{"formula": "CdHgS2(11-20) slab", "sg": "P3m1", "case": "8.3 Å thick", "xc": "HSE06", "ionization potential [eV]": 6.50}
{"formula": "chalcopyrite As2SiZn(110) slab", "case": "5.9 Å thick", "xc": "PBEsol", "average nearest-neighbour interatomic distance [Å]": 2.353, "separation of the film's two opposite outermost atomic planes [Å]": 4.679, "smallest interatomic separation [Å]": 2.271}
{"formula": "Ge2W(001) slab", "sg": "I4/mmm", "case": "12.4 Å thick", "xc": "PBE", "average nearest-neighbour interatomic distance [Å]": 2.700, "separation of the film's two opposite outermost atomic planes [Å]": 11.09, "smallest interatomic separation [Å]": 2.682}
{"formula": "AsNiRh(100) slab", "sg": "P4/nmm", "case": "7.1 Å thick", "xc": "SevenNet-l3i5 (machine-learned potential)", "surface energy [J/m²]": 1.17}
{"formula": "CGeSi2", "sg": "P3m1", "xc": "PBE", "a [Å]": 3.479, "c [Å]": 11.82}
{"formula": "beta-Ge3N4", "sg": "P63/m", "xc": "PBE", "VRH shear modulus G [GPa]": 78.87, "VRH Young's modulus [GPa]": 205.6, "c11 [GPa]": 281.4, "c12 [GPa]": 143.4, "c13 [GPa]": 84.08, "c33 [GPa]": 385.4, "expt.": "Ge3N4 (Fd-3m): shear modulus 188 GPa (laser ultrasonics)"}
{"formula": "Al2In2Se3Te3", "case": "neutral tellurium-on-indium antisite defect (Te_{In}) (5-fold site) in a sheet, 20 atoms/cell", "xc": "PBEsol", "remark": "doubtful", "workfunction [eV]": 4.85}
{"formula": "Ge4HfSi4Ti2Zr", "sg": "C2", "xc": "LAK", "electronic density of states near the Fermi level (within about 0.4 eV) [states/eV per atom]": 0.316}
{"formula": "rock-salt SrTe", "xc": "r2SCAN", "a [Å]": 6.703, "density [g cm⁻³]": 4.747, "average nearest-neighbour interatomic distance [Å]": 3.351, "smallest interatomic separation [Å]": 3.351, "expt.": "a = 6.66 Å (NaCl type, 298 K), density 4.83 g/cm³ (rock-salt)"}
{"formula": "Bi5Sb3S6Se6", "case": "sheet", "xc": "HSE06", "calculated energy gap [eV]": 1.42}
{"formula": "TaNbC2", "sg": "Pmm2", "xc": "PET-OMAD-S (machine-learned potential)", "atomic volume [Å^3/atom]": 11.3}
{"formula": "AgCl", "case": "slab cut parallel to the (110) plane, t ≈ 10 Å, outermost Ag atoms replaced with Au", "xc": "PBE+D3(BJ)", "remark": "doubtful", "electronic density of states near the Fermi level (within about 0.2 eV) [states/eV per atom]": 0.130}